Relaxed structures from a DFT study of Mn on As's site in As2Se3 (P21/c)

They can include metastable forms and reference structures, such as a clean host or a free molecule. Learned potentials proposed many of the starting structures, and made any amorphous part.

A periodic cell (As23MnSe36, charge +1, atomic moments summing to 3 μB), relaxed in r2SCAN+rVV10:
60
Lattice="0 9.9959 0 0.1042 0 12.0943 12.9675 0 0.0064" pbc="T T T"
As 3.772 6.759 0.135
As 8.109 6.759 0.144
As 12.485 6.784 0.162
Se 4.444 8.806 1.176
Se 8.764 8.819 1.16
Se 0.097 8.876 1.153
Se 1.843 2.026 1.447
Se 6.286 1.983 1.467
Se 10.616 2.075 1.534
Se 6.59 5.904 1.849
Se 10.953 5.933 1.868
Se 2.233 5.966 1.855
As 1.676 8.096 2.841
As 10.338 8.051 2.839
As 5.995 8.012 2.855
As 0.51 3.05 3.226
As 4.873 2.991 3.209
As 9.127 3.052 3.222
Se 8.554 0.89 4.148
Se 4.302 0.876 4.234
Se 12.898 0.924 4.224
Se 0.28 7.048 4.554
Se 4.59 6.989 4.57
Se 8.959 7.006 4.568
Se 2.163 3.8 4.836
Se 6.425 3.782 4.888
Se 10.647 3.785 4.946
As 7.087 1.698 5.886
As 11.293 1.68 5.901
As 2.762 1.755 5.921
As 1.686 8.239 6.18
As 6.005 8.189 6.174
As 10.381 8.189 6.173
Se 2.333 6.175 7.215
Se 6.683 6.154 7.239
Se 11.032 6.153 7.25
Se 8.544 2.935 7.536
Se 12.615 2.841 7.6
Se 4.17 2.932 7.555
Se 0.182 9.087 7.907
Se 4.517 9.053 7.9
Se 8.828 9.065 7.862
As 3.89 6.944 8.898
As 8.242 6.963 8.902
As 12.613 6.957 8.904
As 7.151 1.914 9.245
As 2.728 1.957 9.267
Mn 11.033 2.208 9.286
Se 6.582 4.003 10.263
Se 2.133 4.069 10.264
Se 10.742 4.315 10.376
Se 11.157 7.92 10.617
Se 2.495 7.985 10.611
Se 6.832 7.978 10.619
Se 9.101 1.244 10.653
Se 12.675 1.291 10.809
Se 4.301 1.165 10.926
As 0.56 3.253 11.934
As 4.996 3.208 11.959
As 9.323 3.261 12.027

A periodic cell (As23MnSe36, charge +4), relaxed in r2SCAN+rVV10 with forces of up to 0.21 eV/Å left:
60
Lattice="0 9.9959 0 0.1042 0 12.0943 12.9675 0 0.0064" pbc="T T T"
As 8.361 6.704 0.305
As 3.992 6.766 0.256
As 12.801 6.604 0.35
Se 10.617 1.91 0.88
Se 0.405 8.817 1.118
Se 1.472 2.466 1.165
Se 9.048 8.795 1.222
Se 4.71 8.851 1.205
Se 6.059 2.198 1.404
Se 6.796 5.939 2.002
Se 2.516 6.043 2.046
Se 11.22 5.934 2.07
As 6.248 8.091 2.931
As 10.695 8.138 2.878
As 1.94 8.222 2.897
As 0.132 3.145 3.147
As 4.764 3.193 3.171
As 8.656 3.18 3.479
Se 8.241 0.856 4.021
Se 12.779 0.895 3.954
Se 4.141 1.079 4.068
Se 4.842 7.137 4.69
Se 0.509 7.235 4.65
Se 9.31 7.272 4.725
Se 6.63 3.828 4.842
Se 1.791 3.898 4.767
Se 10.437 3.611 5.083
As 10.986 1.289 5.534
As 2.524 1.837 5.747
As 6.891 1.577 5.896
As 10.893 8.235 6.293
As 1.962 8.324 6.294
As 6.209 8.383 6.295
Se 2.602 6.209 7.208
Se 11.305 6.128 7.33
Se 7.21 6.434 7.287
Se 3.986 2.941 7.388
Se 8.4 2.706 7.617
Se 12.023 1.758 7.711
Se 4.717 9.073 8.061
Se 9.348 9.398 8.056
Se 0.487 9.036 8.155
As 12.882 6.825 9.014
As 4.134 6.904 8.961
As 2.641 1.837 9.111
As 8.621 7.234 9.072
Mn 10.272 1.541 9.185
As 6.653 1.962 9.23
Se 10.255 3.859 9.844
Se 1.717 3.935 9.859
Se 6.323 4.156 10.149
Se 2.695 7.886 10.679
Se 8.387 1.18 10.81
Se 11.405 7.621 10.782
Se 7.045 7.901 10.766
Se 11.793 1.104 10.918
Se 4.165 1.268 10.903
As 0.108 3.302 11.54
As 9.036 3.311 11.85
As 4.761 3.406 11.859

A periodic cell (As23MnSe36, charge +1, net moment 3 μB), relaxed in HSE06:
60
Lattice="0 9.9959 0 0.1042 0 12.0943 12.9675 0 0.0064" pbc="T T T"
As 3.774 6.768 0.142
As 8.106 6.762 0.15
As 12.499 6.769 0.176
Se 0.091 8.864 1.148
Se 4.44 8.805 1.178
Se 8.763 8.805 1.17
Se 1.827 2.038 1.457
Se 6.263 2.014 1.481
Se 10.606 2.103 1.529
Se 6.58 5.94 1.841
Se 2.237 5.993 1.851
Se 10.954 5.958 1.863
As 5.989 8.03 2.849
As 1.671 8.108 2.828
As 10.342 8.06 2.836
As 0.51 3.049 3.233
As 4.874 3.011 3.221
As 9.143 3.051 3.232
Se 4.308 0.908 4.235
Se 8.562 0.912 4.156
Se 12.897 0.934 4.211
Se 0.301 7.071 4.547
Se 4.606 7.019 4.566
Se 8.984 7.028 4.567
Se 2.15 3.782 4.845
Se 6.433 3.782 4.886
Se 10.659 3.765 4.952
As 2.765 1.747 5.915
As 7.078 1.707 5.876
As 11.314 1.673 5.891
As 1.69 8.235 6.183
As 6 8.2 6.177
As 10.385 8.192 6.181
Se 2.33 6.182 7.212
Se 6.677 6.178 7.237
Se 11.029 6.163 7.247
Se 8.502 2.921 7.524
Se 12.632 2.814 7.577
Se 4.145 2.913 7.558
Se 4.502 9.026 7.891
Se 8.829 9.048 7.854
Se 0.182 9.052 7.905
As 3.885 6.935 8.889
As 12.619 6.931 8.886
As 8.236 6.964 8.892
Mn 10.978 2.168 9.245
As 2.741 1.935 9.279
As 7.141 1.914 9.255
Se 2.151 4.034 10.277
Se 6.573 3.989 10.275
Se 10.745 4.323 10.417
Se 11.172 7.85 10.615
Se 2.511 7.961 10.606
Se 6.847 7.959 10.617
Se 9.048 1.269 10.687
Se 12.724 1.296 10.804
Se 4.322 1.169 10.925
As 0.571 3.25 11.935
As 4.991 3.204 11.956
As 9.318 3.287 12.033

A periodic cell (As23MnSe36, net moment 4 μB), relaxed in HSE06:
60
Lattice="0 9.9959 0 0.1042 0 12.0943 12.9675 0 0.0064" pbc="T T T"
As 3.743 6.742 0.146
As 12.366 6.802 0.122
As 8.105 6.784 0.154
Se 0.055 8.848 1.159
Se 4.395 8.782 1.186
Se 8.709 8.841 1.184
Se 1.875 2.032 1.454
Se 6.258 1.974 1.482
Se 10.66 2.068 1.521
Se 6.574 5.939 1.839
Se 2.18 5.956 1.825
Se 10.86 5.994 1.844
As 5.959 8.02 2.849
As 1.619 8.062 2.824
As 10.29 8.091 2.845
As 0.54 3.033 3.207
As 4.872 2.986 3.206
As 9.227 3.027 3.218
Se 4.295 0.898 4.233
Se 8.595 0.917 4.177
Se 12.945 0.925 4.204
Se 0.252 7.044 4.554
Se 4.592 6.998 4.575
Se 8.938 7.041 4.571
Se 2.17 3.784 4.829
Se 6.437 3.779 4.856
Se 10.728 3.751 4.948
As 7.098 1.73 5.881
As 11.405 1.677 5.927
As 2.766 1.757 5.919
As 1.653 8.209 6.176
As 5.985 8.184 6.185
As 10.326 8.216 6.185
Se 2.271 6.167 7.236
Se 6.668 6.165 7.248
Se 10.958 6.19 7.26
Se 12.749 2.823 7.543
Se 4.173 2.925 7.534
Se 8.514 2.942 7.501
Se 4.468 9.004 7.885
Se 0.154 9.058 7.881
Se 8.774 9.067 7.856
As 3.851 6.915 8.89
As 8.224 6.975 8.905
As 12.507 6.987 8.924
As 2.769 1.937 9.252
As 7.221 1.903 9.254
Mn 11.157 2.246 9.371
Se 2.192 4.03 10.264
Se 6.619 3.963 10.295
Se 10.711 4.428 10.495
Se 2.49 7.943 10.611
Se 6.812 7.948 10.622
Se 11.142 8.068 10.611
Se 9.106 1.245 10.684
Se 12.918 1.2 10.792
Se 4.345 1.151 10.896
As 0.589 3.206 11.901
As 5.012 3.172 11.947
As 9.335 3.27 12.022

A periodic cell (As23MnSe36, charge -1, net moment 5 μB), relaxed in HSE06:
60
Lattice="0 9.9959 0 0.1042 0 12.0943 12.9675 0 0.0064" pbc="T T T"
As 12.345 6.786 0.142
As 3.736 6.724 0.167
As 8.104 6.793 0.159
Se 0.077 8.818 1.203
Se 4.374 8.773 1.196
Se 8.701 8.864 1.168
Se 2.035 2.032 1.501
Se 6.238 1.982 1.457
Se 10.631 2.031 1.514
Se 2.186 5.927 1.848
Se 6.581 5.951 1.851
Se 10.826 6.004 1.863
As 10.267 8.113 2.845
As 1.597 8.022 2.871
As 5.954 8.036 2.853
As 0.649 3.035 3.185
As 4.818 2.988 3.174
As 9.171 3.01 3.167
Se 8.518 0.913 4.149
Se 4.286 0.9 4.226
Se 12.998 0.94 4.164
Se 0.216 7.018 4.596
Se 4.597 7.011 4.582
Se 8.906 7.074 4.573
Se 10.702 3.746 4.85
Se 2.246 3.816 4.818
Se 6.39 3.795 4.82
As 11.43 1.713 5.867
As 2.748 1.782 5.917
As 7.034 1.754 5.851
As 1.613 8.199 6.204
As 5.965 8.193 6.211
As 10.3 8.228 6.197
Se 6.663 6.167 7.249
Se 2.241 6.159 7.264
Se 10.916 6.186 7.254
Se 8.477 2.942 7.43
Se 12.777 2.874 7.405
Se 4.147 2.919 7.548
Se 4.44 9.002 7.908
Se 0.113 9.05 7.902
Se 8.75 9.067 7.874
As 3.833 6.9 8.903
As 8.211 6.97 8.917
As 12.458 6.972 8.932
As 7.245 1.921 9.22
As 2.705 1.938 9.256
Mn 11.369 2.253 9.401
Se 2.177 4.03 10.272
Se 6.611 3.972 10.268
Se 9.161 1.287 10.601
Se 10.886 4.439 10.586
Se 2.478 7.923 10.634
Se 6.799 7.947 10.631
Se 11.126 8.069 10.637
Se 13.024 1.129 10.939
Se 4.319 1.157 10.879
As 5.001 3.175 11.917
As 0.643 3.129 11.971
As 9.396 3.271 11.985

A periodic cell (As23MnSe36, charge -2, net moment 4 μB), relaxed in HSE06:
60
Lattice="0 9.9959 0 0.1042 0 12.0943 12.9675 0 0.0064" pbc="T T T"
As 12.362 6.8 0.147
As 3.64 6.703 0.19
As 8.096 6.795 0.151
Se 4.352 8.771 1.168
Se 8.698 8.867 1.162
Se 12.918 8.883 1.199
Se 2.12 1.948 1.358
Se 6.258 1.97 1.443
Se 10.652 1.977 1.546
Se 2.072 5.995 1.838
Se 6.57 5.961 1.845
Se 10.822 6.013 1.863
As 5.919 8.05 2.829
As 10.277 8.13 2.842
As 1.508 8.232 2.88
As 0.657 2.688 3.137
As 4.803 2.948 3.149
As 9.287 2.957 3.299
Se 0.262 0.6 4.147
Se 4.309 0.863 4.215
Se 8.566 0.886 4.279
Se 4.556 7.033 4.563
Se 0.197 7.087 4.58
Se 8.908 7.086 4.573
Se 2.219 3.72 4.708
Se 6.362 3.79 4.796
Se 10.816 3.653 4.993
As 2.72 1.738 5.886
As 6.981 1.774 5.879
As 1.596 8.239 6.193
As 5.941 8.203 6.192
As 10.296 8.258 6.19
As 11.46 1.77 6.38
Se 2.231 6.165 7.212
Se 6.633 6.174 7.231
Se 10.908 6.212 7.248
Se 8.36 3.04 7.444
Se 4.141 2.926 7.495
Se 0.07 3.06 7.499
Se 4.422 9.002 7.902
Se 0.117 9.069 7.92
Se 8.724 9.078 7.865
As 3.793 6.898 8.887
As 8.188 6.979 8.899
As 12.448 6.981 8.934
As 2.726 1.94 9.212
As 7.217 1.971 9.25
Mn 11.361 2.36 9.217
Se 2.245 4.032 10.248
Se 6.598 4.003 10.327
Se 9.217 1.329 10.533
Se 10.898 4.434 10.61
Se 2.436 7.924 10.612
Se 6.782 7.945 10.624
Se 11.113 8.072 10.63
Se 4.364 1.144 10.82
Se 12.953 1.189 10.841
As 0.701 3.116 11.931
As 4.963 3.148 11.937
As 9.428 3.242 12.016

A periodic cell (As23MnSe36, charge +2), relaxed in HSE06:
60
Lattice="0 9.9959 0 0.1042 0 12.0943 12.9675 0 0.0064" pbc="T T T"
As 3.786 6.8 0.143
As 8.115 6.783 0.124
As 12.504 6.821 0.164
Se 4.448 8.833 1.182
Se 8.764 8.819 1.155
Se 0.128 8.882 1.173
Se 6.184 1.99 1.493
Se 10.717 1.917 1.628
Se 1.86 2.087 1.572
Se 6.589 5.967 1.817
Se 10.954 5.981 1.831
Se 2.26 6.009 1.856
As 10.347 8.07 2.821
As 5.995 8.044 2.852
As 1.694 8.114 2.851
As 9.124 3.007 3.178
As 4.76 3.05 3.166
As 0.461 3.104 3.3
Se 8.489 0.891 4.111
Se 4.157 0.961 4.199
Se 12.823 0.988 4.301
Se 4.597 7.016 4.547
Se 8.993 7.009 4.541
Se 0.311 7.089 4.565
Se 6.375 3.787 4.794
Se 10.574 3.775 4.935
Se 2.08 3.856 4.904
As 6.939 1.7 5.785
As 11.093 1.633 5.862
As 2.686 1.8 5.929
As 10.398 8.141 6.167
As 1.708 8.249 6.193
As 5.989 8.175 6.173
Se 6.654 6.149 7.23
Se 2.336 6.21 7.244
Se 11.058 6.139 7.273
Se 8.39 2.885 7.352
Se 4.105 2.915 7.571
Se 12.352 2.739 7.713
Se 8.801 9.002 7.807
Se 0.17 9.081 7.882
Se 4.519 9.055 7.886
As 8.21 6.942 8.884
As 3.899 6.978 8.905
As 12.633 6.983 8.906
As 7.285 1.786 9.146
As 2.655 2.072 9.314
Mn 11.291 2.385 9.629
Se 9.486 1.062 10.251
Se 6.781 3.814 10.26
Se 2.142 4.178 10.354
Se 10.72 4.297 10.537
Se 11.196 7.931 10.62
Se 2.513 7.997 10.615
Se 6.848 7.977 10.601
Se 12.849 1.392 10.834
Se 4.2 1.174 10.914
As 5.065 3.176 11.876
As 9.473 2.81 11.984
As 0.669 3.339 12.07

A periodic cell (As23MnSe36, charge +2, net moment 2 μB), relaxed in HSE06:
60
Lattice="0 9.9959 0 0.1042 0 12.0943 12.9675 0 0.0064" pbc="T T T"
As 3.775 6.779 0.15
As 12.507 6.729 0.216
As 8.061 6.754 0.165
Se 4.423 8.822 1.18
Se 8.749 8.795 1.174
Se 0.05 8.852 1.152
Se 6.199 1.992 1.488
Se 1.864 2.064 1.476
Se 10.622 2.098 1.546
Se 6.533 5.938 1.855
Se 10.938 5.933 1.883
Se 2.236 6.002 1.863
As 10.322 8.041 2.843
As 1.67 8.124 2.82
As 5.965 8.034 2.858
As 4.817 3.011 3.218
As 0.472 3.083 3.194
As 9.172 3.022 3.267
Se 12.913 0.935 4.148
Se 4.186 0.916 4.213
Se 8.586 0.885 4.189
Se 4.565 7.026 4.564
Se 8.971 6.997 4.58
Se 0.312 7.093 4.554
Se 2.082 3.839 4.823
Se 6.387 3.737 4.895
Se 10.687 3.748 4.982
As 11.381 1.638 5.876
As 7.074 1.673 5.89
As 2.635 1.771 5.852
As 1.722 8.235 6.181
As 5.967 8.195 6.18
As 10.369 8.161 6.188
Se 2.341 6.186 7.23
Se 6.619 6.167 7.241
Se 11.053 6.144 7.269
Se 12.786 2.837 7.46
Se 4.058 2.853 7.515
Se 8.478 2.91 7.489
Se 4.48 9.043 7.897
Se 8.819 9.013 7.86
Se 0.177 9.062 7.889
As 8.184 6.941 8.895
As 12.663 6.929 8.875
As 3.899 6.955 8.91
As 7.237 1.893 9.275
As 2.65 2.07 9.344
Mn 11.243 2.28 9.309
Se 6.601 3.945 10.302
Se 2.112 4.172 10.314
Se 10.672 4.421 10.426
Se 0.142 1.201 10.608
Se 9.235 1.331 10.642
Se 11.153 7.732 10.621
Se 2.494 7.961 10.618
Se 6.824 7.965 10.625
Se 4.215 1.182 10.921
As 0.586 3.196 11.941
As 4.973 3.203 11.957
As 9.328 3.308 12.067

A periodic cell (As23MnSe36, charge +2, net moment 2 μB), relaxed in HSE06 with forces of up to 0.11 eV/Å left:
60
Lattice="0 9.9959 0 0.1042 0 12.0943 12.9675 0 0.0064" pbc="T T T"
As 3.768 6.739 0.188
As 8.079 6.731 0.173
As 12.48 6.724 0.186
Se 0.035 8.828 1.193
Se 4.417 8.799 1.192
Se 8.734 8.781 1.197
Se 1.847 2.03 1.431
Se 6.29 2.001 1.466
Se 10.625 2.097 1.501
Se 6.552 5.926 1.866
Se 10.925 5.911 1.863
Se 2.206 5.982 1.881
As 10.334 8.021 2.822
As 5.975 8.033 2.858
As 1.656 8.101 2.855
As 0.521 3.038 3.207
As 4.903 3.002 3.201
As 9.17 3.038 3.216
Se 8.604 0.898 4.143
Se 4.328 0.905 4.22
Se 12.912 0.929 4.195
Se 4.578 7.044 4.587
Se 0.267 7.091 4.577
Se 8.977 7.065 4.614
Se 2.157 3.782 4.817
Se 6.468 3.788 4.858
Se 10.717 3.781 4.903
As 7.116 1.717 5.852
As 11.336 1.691 5.878
As 2.781 1.756 5.89
As 5.959 8.235 6.191
As 10.389 8.225 6.219
As 1.662 8.266 6.203
Se 2.291 6.202 7.24
Se 6.603 6.201 7.268
Se 11.031 6.177 7.252
Se 4.165 2.919 7.528
Se 8.533 2.935 7.508
Se 12.657 2.824 7.554
Se 8.801 9.049 7.873
Se 0.174 9.078 7.943
Se 4.456 9.077 7.898
As 12.622 6.935 8.895
As 3.864 6.973 8.881
As 8.211 6.96 8.898
As 7.161 1.927 9.229
Mn 10.989 2.151 9.219
As 2.755 1.955 9.254
Se 2.18 4.041 10.273
Se 6.584 3.992 10.259
Se 10.773 4.314 10.401
Se 11.151 7.814 10.639
Se 6.828 7.935 10.639
Se 9.056 1.265 10.675
Se 2.496 7.932 10.66
Se 12.76 1.307 10.786
Se 4.36 1.169 10.872
As 5.017 3.191 11.946
As 0.587 3.255 11.922
As 9.332 3.288 12.01

A periodic cell (As23MnSe36, charge +4), relaxed in HSE06 with forces of up to 0.18 eV/Å left:
60
Lattice="0 9.9959 0 0.1042 0 12.0943 12.9675 0 0.0064" pbc="T T T"
As 3.975 6.839 0.209
As 8.24 6.697 0.288
As 12.673 6.723 0.271
Se 10.709 1.831 0.88
Se 0.285 8.87 1.11
Se 1.595 2.356 1.237
Se 4.657 8.896 1.21
Se 8.938 8.749 1.268
Se 6.119 2.229 1.424
Se 2.447 6.103 1.928
Se 11.172 5.944 1.993
Se 6.651 5.951 1.966
As 1.886 8.261 2.788
As 6.145 8.091 2.919
As 10.576 8.074 2.897
As 0.278 3.126 3.138
As 4.892 3.233 3.218
As 8.768 3.096 3.582
Se 12.931 0.885 3.963
Se 8.224 0.806 4.073
Se 4.257 1.147 4.148
Se 0.543 7.216 4.563
Se 9.206 7.116 4.681
Se 4.725 7.154 4.684
Se 1.908 3.909 4.757
Se 6.761 3.792 4.873
Se 10.568 3.471 5.164
As 11.081 1.135 5.445
As 2.655 1.908 5.808
As 6.933 1.565 5.96
As 2.033 8.299 6.062
As 10.651 8.185 6.272
As 6.136 8.351 6.271
Se 2.374 6.333 7.278
Se 7.016 6.367 7.267
Se 4.054 3.062 7.443
Se 11.285 6.191 7.374
Se 8.479 2.645 7.649
Se 12.2 1.431 7.67
Se 4.648 9.105 8.002
Se 9.146 9.217 7.99
Se 0.436 9.37 8.062
As 4.045 6.982 8.933
As 8.509 7.076 9.024
As 2.736 1.937 9.145
As 12.656 7.167 9.051
Mn 10.25 1.452 9.234
As 6.742 1.935 9.255
Se 10.429 3.731 9.81
Se 1.75 3.959 9.961
Se 6.429 4.113 10.182
Se 7.021 7.921 10.729
Se 2.684 7.967 10.663
Se 11.186 7.805 10.795
Se 8.444 1.156 10.854
Se 4.217 1.321 10.931
Se 11.956 1.126 11.037
As 0.204 3.295 11.665
As 9.195 3.264 11.795
As 4.84 3.431 11.881

A periodic cell (As23MnSe36, charge +4, net moment 4 μB), relaxed in HSE06:
60
Lattice="0 9.9959 0 0.1042 0 12.0943 12.9675 0 0.0064" pbc="T T T"
As 0.645 3.664 0.04
As 12.504 6.95 0.047
As 3.935 6.9 0.083
As 8.202 6.824 0.175
Se 10.823 2.119 1.037
Se 0.158 8.977 1.096
Se 4.597 8.897 1.2
Se 8.834 8.839 1.277
Se 6.119 2.193 1.512
Se 2.012 2.37 1.57
Se 2.337 6.074 1.705
Se 6.639 5.935 1.817
Se 11.085 6 1.753
As 1.79 8.191 2.667
As 10.472 8.031 2.837
As 6.075 8.012 2.867
As 0.507 3.17 3.314
As 4.843 3.21 3.26
As 8.775 2.907 3.578
Se 0.136 0.892 3.977
Se 8.168 0.682 4.23
Se 4.245 1.123 4.235
Se 0.499 7.067 4.427
Se 9.125 6.899 4.531
Se 4.649 6.993 4.584
Se 6.791 3.759 4.829
Se 10.603 3.349 5.126
Se 1.966 3.912 5.064
As 11.185 1.036 5.395
As 2.034 8.176 5.861
As 6.836 1.604 6.022
As 2.716 1.86 5.979
As 10.515 7.995 6.141
As 6.078 8.207 6.147
Se 11.143 6.063 7.346
Se 6.77 6.215 7.256
Se 2.268 6.354 7.317
Se 12.314 1.234 7.625
Se 8.356 2.693 7.647
Se 4.109 3.034 7.606
Se 8.921 9.002 7.748
Se 4.601 9.136 7.816
Se 0.508 9.154 7.844
As 8.325 6.972 8.937
As 3.999 7.088 8.88
As 12.531 7.099 8.981
Mn 10.099 1.165 9.086
As 2.73 2.045 9.341
As 6.75 1.936 9.367
Se 10.743 3.676 9.954
Se 6.436 4.136 10.238
Se 2.097 4.187 10.23
Se 6.941 8.012 10.623
Se 2.68 8.136 10.594
Se 11.101 8.154 10.578
Se 8.371 1.172 11.051
Se 4.236 1.353 11.059
Se 12.407 1.74 11.356
As 9.252 3.33 11.783
As 4.892 3.467 11.984

A periodic cell (As23MnSe36, charge +1, net moment 3 μB), relaxed in DD-RSH-CAM:
60
Lattice="0 9.9959 0 0.1042 0 12.0943 12.9675 0 0.0064" pbc="T T T"
As 3.775 6.769 0.147
As 12.498 6.739 0.201
As 8.103 6.772 0.168
Se 0.093 8.848 1.138
Se 4.433 8.809 1.181
Se 8.765 8.817 1.184
Se 1.863 2.012 1.435
Se 6.252 2.042 1.481
Se 10.582 2.113 1.509
Se 6.575 5.948 1.854
Se 2.246 5.994 1.861
Se 10.945 5.955 1.885
As 1.667 8.108 2.829
As 10.342 8.062 2.845
As 5.981 8.04 2.854
As 0.533 3.021 3.198
As 4.879 3.022 3.234
As 9.148 3.022 3.248
Se 12.927 0.891 4.148
Se 4.316 0.916 4.235
Se 8.558 0.892 4.176
Se 4.599 7.032 4.574
Se 8.984 7.027 4.577
Se 0.304 7.073 4.554
Se 2.124 3.767 4.847
Se 10.686 3.729 4.944
Se 6.45 3.778 4.89
As 11.383 1.635 5.854
As 2.756 1.729 5.907
As 7.086 1.708 5.889
As 1.687 8.232 6.193
As 5.989 8.212 6.189
As 10.385 8.182 6.191
Se 11.03 6.147 7.246
Se 2.33 6.179 7.214
Se 6.672 6.19 7.239
Se 12.733 2.762 7.487
Se 4.137 2.913 7.526
Se 8.491 2.94 7.535
Se 0.179 9.042 7.922
Se 4.486 9.032 7.901
Se 8.839 9.044 7.868
As 3.884 6.934 8.893
As 12.625 6.911 8.879
As 8.23 6.962 8.9
Mn 10.886 2.188 9.171
As 2.754 1.933 9.267
As 7.101 1.964 9.262
Se 2.172 4.036 10.255
Se 6.521 4.039 10.275
Se 10.784 4.38 10.508
Se 11.175 7.812 10.625
Se 2.505 7.953 10.611
Se 6.849 7.961 10.627
Se 12.779 1.312 10.737
Se 8.932 1.305 10.757
Se 4.339 1.182 10.92
As 0.603 3.239 11.923
As 4.962 3.226 11.963
As 9.292 3.337 12.039

A periodic cell (As23MnSe36, net moment 4 μB), relaxed in DD-RSH-CAM:
60
Lattice="0 9.9959 0 0.1042 0 12.0943 12.9675 0 0.0064" pbc="T T T"
As 3.744 6.744 0.149
As 12.352 6.803 0.119
As 8.108 6.788 0.163
Se 4.395 8.784 1.188
Se 8.705 8.848 1.194
Se 0.037 8.854 1.164
Se 1.919 2.04 1.461
Se 6.248 1.971 1.484
Se 10.64 2.054 1.516
Se 6.572 5.941 1.843
Se 2.174 5.959 1.822
Se 10.854 6.005 1.849
As 1.617 8.067 2.818
As 5.956 8.02 2.852
As 10.288 8.1 2.851
As 0.559 3.032 3.193
As 4.869 2.99 3.207
As 9.223 3.011 3.22
Se 4.293 0.9 4.227
Se 8.59 0.905 4.185
Se 12.955 0.913 4.156
Se 0.256 7.046 4.553
Se 4.589 6.999 4.578
Se 8.938 7.034 4.572
Se 2.167 3.788 4.834
Se 10.741 3.738 4.934
Se 6.442 3.784 4.851
As 7.093 1.735 5.881
As 11.436 1.661 5.894
As 2.769 1.759 5.918
As 1.656 8.207 6.179
As 5.985 8.183 6.186
As 10.324 8.205 6.187
Se 2.265 6.165 7.242
Se 6.667 6.166 7.251
Se 10.958 6.183 7.269
Se 12.791 2.787 7.491
Se 4.177 2.938 7.525
Se 8.501 2.947 7.504
Se 4.466 9 7.886
Se 0.152 9.055 7.883
Se 8.775 9.061 7.858
As 3.849 6.913 8.892
As 8.224 6.97 8.909
As 12.503 6.989 8.93
As 2.784 1.933 9.246
As 7.185 1.917 9.248
Mn 11.116 2.241 9.359
Se 2.208 4.03 10.259
Se 6.593 3.983 10.291
Se 10.727 4.444 10.558
Se 2.493 7.944 10.614
Se 6.812 7.943 10.626
Se 11.14 8.083 10.611
Se 9.014 1.248 10.724
Se 13.009 1.193 10.779
Se 4.355 1.156 10.895
As 0.623 3.196 11.908
As 5.007 3.178 11.952
As 9.313 3.286 12.035

A periodic cell (As23MnSe36, charge -1, net moment 5 μB), relaxed in DD-RSH-CAM:
60
Lattice="0 9.9959 0 0.1042 0 12.0943 12.9675 0 0.0064" pbc="T T T"
As 12.344 6.786 0.143
As 3.738 6.723 0.164
As 8.106 6.797 0.163
Se 0.077 8.815 1.209
Se 4.371 8.769 1.199
Se 8.701 8.871 1.169
Se 2.043 2.031 1.501
Se 6.236 1.978 1.457
Se 10.624 2.027 1.51
Se 2.188 5.931 1.846
Se 6.581 5.952 1.853
Se 10.827 6.008 1.867
As 10.263 8.114 2.846
As 1.595 8.02 2.877
As 5.954 8.037 2.854
As 0.659 3.039 3.181
As 4.819 2.991 3.173
As 9.166 3.011 3.161
Se 8.518 0.916 4.15
Se 4.291 0.902 4.226
Se 13 0.942 4.153
Se 0.216 7.014 4.6
Se 4.597 7.01 4.581
Se 8.907 7.072 4.575
Se 10.699 3.747 4.84
Se 2.254 3.82 4.815
Se 6.394 3.794 4.821
As 11.439 1.718 5.856
As 2.751 1.784 5.915
As 7.035 1.754 5.853
As 1.615 8.198 6.204
As 5.961 8.189 6.214
As 10.298 8.225 6.2
Se 6.666 6.165 7.25
Se 2.238 6.159 7.268
Se 10.916 6.183 7.255
Se 8.477 2.946 7.435
Se 12.797 2.89 7.373
Se 4.148 2.922 7.546
Se 0.116 9.046 7.903
Se 4.439 9.004 7.911
Se 8.748 9.068 7.874
As 3.833 6.899 8.904
As 8.212 6.97 8.918
As 12.454 6.972 8.934
As 7.234 1.925 9.221
As 2.709 1.934 9.252
Mn 11.363 2.24 9.385
Se 2.176 4.021 10.27
Se 6.606 3.978 10.266
Se 9.129 1.28 10.622
Se 10.871 4.447 10.599
Se 2.48 7.926 10.633
Se 6.802 7.949 10.632
Se 11.128 8.074 10.638
Se 13.049 1.115 10.947
Se 4.319 1.155 10.879
As 5.001 3.172 11.916
As 0.644 3.122 11.973
As 9.382 3.274 11.99

A periodic cell (As23MnSe36, charge -2, net moment 4 μB), relaxed in DD-RSH-CAM with forces of up to 0.12 eV/Å left:
60
Lattice="0 9.9959 0 0.1042 0 12.0943 12.9675 0 0.0064" pbc="T T T"
As 12.359 6.798 0.149
As 3.643 6.702 0.191
As 8.097 6.796 0.156
Se 4.348 8.772 1.17
Se 8.697 8.864 1.172
Se 12.921 8.879 1.208
Se 2.137 1.945 1.366
Se 6.258 1.962 1.438
Se 10.638 1.972 1.539
Se 2.073 5.99 1.835
Se 6.569 5.966 1.848
Se 10.82 6.022 1.868
As 5.914 8.053 2.833
As 10.277 8.135 2.851
As 1.513 8.226 2.884
As 0.674 2.696 3.134
As 4.813 2.948 3.151
As 9.276 2.957 3.283
Se 0.269 0.608 4.152
Se 4.317 0.868 4.224
Se 8.571 0.89 4.282
Se 4.557 7.031 4.567
Se 0.201 7.085 4.584
Se 8.906 7.085 4.577
Se 2.243 3.731 4.693
Se 6.373 3.794 4.798
Se 10.817 3.675 4.956
As 2.718 1.754 5.892
As 6.992 1.78 5.885
As 1.599 8.235 6.198
As 5.941 8.201 6.195
As 10.293 8.256 6.193
As 11.47 1.773 6.284
Se 2.229 6.162 7.218
Se 6.634 6.173 7.234
Se 10.909 6.211 7.249
Se 0.072 3.051 7.448
Se 4.146 2.935 7.497
Se 8.371 3.048 7.456
Se 4.422 8.999 7.904
Se 0.117 9.068 7.921
Se 8.726 9.079 7.868
As 3.794 6.895 8.89
As 8.187 6.98 8.901
As 12.447 6.983 8.934
As 2.729 1.938 9.206
As 7.2 1.978 9.247
Mn 11.345 2.328 9.223
Se 2.243 4.027 10.243
Se 6.588 4.008 10.327
Se 9.153 1.315 10.577
Se 10.868 4.433 10.625
Se 2.438 7.923 10.614
Se 6.782 7.944 10.626
Se 11.116 8.077 10.632
Se 4.364 1.145 10.818
Se 12.988 1.173 10.846
As 0.714 3.102 11.935
As 4.96 3.148 11.94
As 9.4 3.245 12.028
